{"compound": "β-TaNO", "space_group": "P21/c", "method": "DFT-HSE06", "calculated band gap [eV]": 3.11, "measured": "band gap 2.37 eV (powder, optical)"}
{"compound": "LiH₂I", "space_group": "P2₁/m", "method": "r2SCAN+D3(BJ)", "remark": "doubtful", "lowest optical phonon frequency at Γ (imaginary shown as negative) [cm⁻¹]": -101.1}
{"compound": "Ba₂CuAuO₄", "space_group": "P4/mmm", "system": "-3% equibiaxial strain in (100)", "method": "DFT-HSE06", "remark": "doubtful: the cells may be in different spin or electronic states, so their differences needn't come from the stated change", "lowest optical phonon frequency at Γ (imaginary shown as negative) [cm⁻¹]": 76.14}
{"compound": "Mg₂ScSn", "space_group": "P4/mmm", "system": "at a pressure of 6 GPa", "method": "DFT-HSE06", "average volume per atom [Å^3/atom]": 19.9}
{"compound": "GaSiO₃", "space_group": "P3̄1m", "method": "DFT-PBEsol", "calculated band gap [eV]": 3.47}
{"compound": "orthorhombic lanthanum indate", "space_group": "Pnma", "system": "uniaxial strain ε = -2.25% along [100]", "method": "DFT-HSE06", "calculated band gap [eV]": 4.37}
{"compound": "InAl2Se3", "space_group": "C2/m", "method": "r2SCAN+rVV10", "formation energy per atom [eV/atom]": -0.74}
{"compound": "TaB", "space_group": "Cmcm", "method": "DFT-HSE06", "lowest optical phonon frequency at Γ (imaginary shown as negative) [cm⁻¹]": 163.5}
{"compound": "Ca₂Pt₃Sb", "space_group": "R3̄m", "method": "MACE-MPA-0 (machine-learned potential)", "formation energy per atom [eV/atom]": -0.90}
{"compound": "stannite Ag₂CdGeSe₄", "space_group": "I4̄2m", "method": "DFT-PBEsol", "average volume per atom [Å^3/atom]": 25.7}
{"compound": "strontium stannate", "space_group": "C2/m", "method": "DFT-r2SCAN", "ρ_calc [g/cm^3]": 5.671, "average nearest-neighbour interatomic distance [angstrom]": 2.110, "lattice constant a [angstrom]": 11.28, "b-axis lattice constant [angstrom]": 3.937, "unit-cell parameter c [angstrom]": 6.753, "lattice angle β of the conventional cell [degrees]": 96.75, "measured": "SrSnO3 (orthorhombic, Pnma): density 6.56 g/cm³ (powder, X-ray density)"}
{"compound": "MnNiCu₂", "space_group": "I4/mmm", "method": "DFT-r2SCAN", "formation energy per atom [eV/atom]": -0.09}
{"compound": "W₃NbC₄", "space_group": "Cmm2", "method": "PET-MAD-S 1.6 (machine-learned potential)", "lowest optical phonon frequency at Γ (imaginary shown as negative) [cm⁻¹]": 166.2}
{"compound": "stannic oxide", "space_group": "Pnma", "method": "rigid-ion Morse (force field)", "average volume per atom [Å^3/atom]": 11.7, "measured": "SnO2 (P42/mnm): volume 11.92 Å³/atom (diffraction)"}
{"compound": "lutetium oxyselenide", "space_group": "P3̄m1", "system": "cell parameters taken from Y₂O₂Se", "method": "DFT-r2SCAN", "average nearest-neighbour interatomic distance [angstrom]": 2.390, "Lu-site bond length averaged over the 4 nearest neighbours [angstrom]": 2.271}
{"compound": "Cd2PbS2Te", "space_group": "I-4m2", "method": "SevenNet-l3i5 (machine-learned potential)", "formation energy per atom [eV/atom]": -0.47}